Q: What does r²SCAN give for TlIn2 [P6/mmm] (on the lattice of TlBi2)?
A: The DOS within ~0.2 eV of E$_F$ is 0.527 states/eV per atom and the ⟨v$_F$⟩ is 9.072 10⁵ m/s.

Q: What does GFN1-xTB (tight binding) give for C [Fd-3m]?
A: The Voigt–Reuss–Hill shear modulus is 508.3 GPa, the Young's modulus (Voigt–Reuss–Hill average) is 1156 GPa, the C$_{11}$ is 1068 GPa, the C$_{12}$ is 261.2 GPa and the C$_{44}$ is 593.2 GPa.
Experiment gives it a shear modulus of 536 GPa (diamond, treated as isotropic solid), a Young's modulus of 1140 GPa (single crystal, GHz ultrasonic interferometry), a C11 of 1076.4 GPa (cubic, 298 K), a C12 of 124 GPa (single crystal, 300 K) and a C44 of 575.8 GPa (diamond, single crystal, 298 K).